DFT results

compound & space group & case & functional & remark & result & expt. \\
\hline
monoclinic PtSn$_{2}$HfSe$_{8}$ & Cm, no. 8 & sheet, 1-layer-thick film & HSE06+D3 & - & electron affinity 4.64 eV & - \\
W4Mo4Cr & Fmmm & - & PET-OMat-S (machine-learned potential) & - & bulk modulus 264 GPa & - \\
monoclinic Ga$_{4}$NP$_{2}$As & Cm, no. 8 & - & DFT (r2SCAN) & - & volume 18.3 Å³ per atom & - \\
Na2PdZnO4 & P2/m & - & HSEsol & - & volume 10.6 Å³ per atom & - \\
BeZnSn2As4 & I-4 & (100) surface, 8.6 Å film & DFT (r2SCAN) & - & calculated band gap 0.79 eV & - \\
monoclinic ordered Cd$_{0.2}$Hg$_{0.2}$Mg$_{0.5}$Zn$_{0.1}$Se & Pm, no. 6 & - & hybrid DFT (HSE06) & - & median energy of the optical transitions 6.142 eV & - \\
CdZn4SSe4 & I-4m2 & neutral S interstitial, 30-atom cell, from the pure elements & DFT (PBEsol) & - & formation energy 1.35 eV & - \\
orthorhombic MoNbZr & Imma, no. 74 & neutral Nb$_{\mathrm{Zr}}$, pure-element reservoirs, 36-atom supercell & DFT (PBEsol) & - & formation energy 0.43 eV & - \\
monoclinic Y$_{2}$Fe$_{2}$CSn$_{2}$ & C2/m, no. 12 & - & DFT (PBEsol) & - & formation energy -0.49 eV per atom & - \\
B2 AlCo & Pm$\bar{3}$m, no. 221 & - & hybrid DFT (HSE06) & - & density of states within about 0.4 eV of the Fermi level 0.227 states/eV per atom & - \\
Zn2Ga2Al3 & C2/m & - & HSE03 & - & calculated band gap 0.00 eV & - \\
NiSi$_{2}$ & - & (311) film, ca. 15 Å thick & DFT-LDA & - & work function 5.01 eV & - \\
tetragonal GaIn$_{2}$Mg$_{5}$(100) slab & I4/mmm, no. 139 & 4.5 Å thick film & DFT (r2SCAN) & - & work function 3.75 eV & - \\
YSc3Al2N6 & C2/m & neutral Al-on-Sc antisite (site 2 of 2), 36-atom cell & hybrid DFT (HSE06) & - & calculated widest gap near the Fermi level 1.566 eV; calculated gap between filled and empty levels 1.566 eV & - \\
SnSi9 & I-4 & - & DFT (r2SCAN) & - & lattice constant a 8.762 Å; lattice constant c 5.550 Å & - \\
Mg3Zn3S5Se & Cm & (010) surface, 11.8 Å film & PET-OMat-S (machine-learned potential) & - & surface energy 0.49 J/m² & - \\
LaZnAsN & R3m & (11-20) surface, 4.0 Å film & DFT (PBEsol) & - & work function 3.89 eV & - \\
tetragonal PtPdCaGe$_{2}$ & I$\bar{4}$m2, no. 119 & - & DFT (PBEsol) & - & density of states within about 0.4 eV of the Fermi level 0.507 states/eV per atom & - \\
tetragonal MnN(110) slab & I4/m, no. 87 & 15.8 Å thick film & HSE12 & doubtful & calculated band gap 0.31 eV & - \\
monoclinic BiSc$_{3}$Se$_{6}$ & P2$_{1}$/m, no. 11 & - & DFT (PBEsol) & - & volume 23.3 Å³ per atom & - \\
Sr2CaAg2Al7 & C2/m & neutral Al vacancy (site 1 of 3), 36-atom cell & DFT (PBEsol) & - & density of states within about 0.4 eV of the Fermi level 0.444 states/eV per atom & - \\
monoclinic NiZr$_{4}$Si$_{4}$ & C2/m, no. 12 & neutral Va$_{\mathrm{Si}}$ (10-fold site), pure-element reservoirs, 27-atom supercell & DFT-LDA & doubtful: it includes the strain energy of another functional's geometry & formation energy 3.63 eV & - \\
tetragonal Al$_{2}$GaN$_{3}$ & P4/nmm, no. 129 & neutral N$_{\mathrm{i}}$, supercell size: 48 atoms & hybrid DFT (HSE06) & doubtful & calculated widest gap near the Fermi level 1.739 eV; net spin moment of the cell 0.000 μB; largest spin moment on one atom 0.000 μB & Al2GaN3 (alloy, P63mc): band gap = 4.87 eV (film, optical transmittance and reflectance) \\
tetragonal InZnPd$_{2}$ & P4/mmm, no. 123 & Cd$_{\mathrm{In}}$, on 1 of 8 sublattice sites & HISS & - & density of states within about 0.4 eV of the Fermi level 0.292 states/eV per atom & - \\